Computed values

1. C4H9PO4S (Pc, no. 7), +2% axial strain in the [001] direction: MACE-MPA-0+D3(BJ) (machine-learned potential) volume 11.3 Å³ per atom
2. Cs2YScS4 (P-3m1): HSE volume 27.4 Å³ per atom
3. PdPt2Se6 (P-31m, no. 162): rVV10 volume 21.5 Å³ per atom
4. beta-GaSe, -0.5% axial strain in the [0001] direction: SevenNet-0+D3(BJ) (machine-learned potential) volume 24.7 Å³ per atom; vs experiment: unstrained GaSe (P63/mmc): volume = 24.13 Å³/atom (diffraction)